Calculated properties

HSE06 predicts that Dy2Se2S (Immm) (remark: 4f levels left out) has a calculated electronic band gap of 1.75 eV. derived from HSE06, and from the study of doping limits (r2SCAN+rVV10, against HSE06's band edges) predicts that Ba2Ca2As2O (I4/mmm) has an energy difference between the n-type and p-type doping limits of 3.06 eV. vdW-DF-cx predicts that BiInTe (Pnma) has a net spin moment of 0.00 μB/atom. r2SCAN predicts that L12 ScPd3 (Pm-3m) (non-spin-polarized) has a mean atomic volume of 15.7 A^3/atom. Experimentally, ScPd3 (Pm-3m) has a volume of 15.50 Å³/atom (diffraction).